First-principles data

ZrMnPt2 (Pmmm), under biaxial strain of +1% in the (001) plane by PBEsol (remark: not the ground state) → volume per atom 15.6 A^3/atom
SbSe2 (C2/m), started as C2/m by r2SCAN+D3(BJ) → volume per atom 27.3 A^3/atom
Nb3VSe10 (Pm), under biaxial strain of -1% in the (001) plane by BEEF-vdW → volume per atom 28.1 A^3/atom
AlBN2 (P3m1) by WC → volume per atom 8.2 A^3/atom
Na2OsCl6 (R-3), under biaxial strain of -1.5% in the (0001) plane by r2SCAN+rVV10 (remark: doubtful) → volume per atom 23.0 A^3/atom
D022 NbAl3, under biaxial strain of +1% in the (110) plane by PET-OMAD-S (machine-learned potential) → volume per atom 15.9 A^3/atom
NaAuO2 (Cmcm) by PET-OMat-S (machine-learned potential) → volume per atom 16.0 A^3/atom
CsPdC2N2Br (I4/mmm), P = 2 GPa by PET-OMAD-S (machine-learned potential) → volume per atom 21.9 A^3/atom
AsSeBr (P6_3mc) by HSE06+D3 → volume per atom 25.9 A^3/atom
Nb3VN5 (Cm) by MACE-MPA-0 (machine-learned potential) → volume per atom 10.9 A^3/atom
TlNbOBr4 (C2) by r2SCAN+rVV10 → volume per atom 27.1 A^3/atom
27H-SiC, under biaxial strain of +1% in the (0001) plane by PBEsol → volume per atom 10.5 A^3/atom [measured: unstrained SiC (R3m): volume = 10.35 Å³/atom (diffraction)]
ordered ZnSe0.8Te0.2 (I4/mmm) by PBEsol → volume per atom 19.3 A^3/atom
C18H15NO2 (P2_1), P = 1.5 GPa by HSE06+D3 → volume per atom 8.5 A^3/atom [measured: C18H15NO2 (P21) at ambient pressure: volume = 9.53 Å³/atom (193 K, diffraction)]
HfSnSe4 (P-3m1) by LDA → volume per atom 24.0 A^3/atom
Ga4SnSb2Te (Fmm2), under biaxial strain of +1.6% in the (001) plane by MACE-MPA-0 (machine-learned potential) → volume per atom 30.6 A^3/atom
Ti4AlGeC2 (P-6m2) by PET-OMat-S (machine-learned potential) → volume per atom 13.7 A^3/atom
CuAuInAlTe4 (I-4) by HSE06 → volume per atom 30.2 A^3/atom
La4SnPbO10 (P2/m), uniaxial strain ∥ [010]: +1.5% by HSE06 → volume per atom 13.8 A^3/atom
Cs2TeO2F4 (I4/mmm), P = 4 GPa by HSE06 → volume per atom 18.9 A^3/atom
Sc4BiS3 (I4/mmm) by PBEsol → volume per atom 19.5 A^3/atom
Ru5Rh (C2/m), -2.4% biaxial strain in the (001) plane by r2SCAN → volume per atom 13.1 A^3/atom
ordered Sc0.2In0.4Ga0.4N (Imm2) by PET-OMAD-S (machine-learned potential) → volume per atom 13.5 A^3/atom
Sc4BiSe3 (Pmmm) by SevenNet-0 (machine-learned potential) → volume per atom 22.6 A^3/atom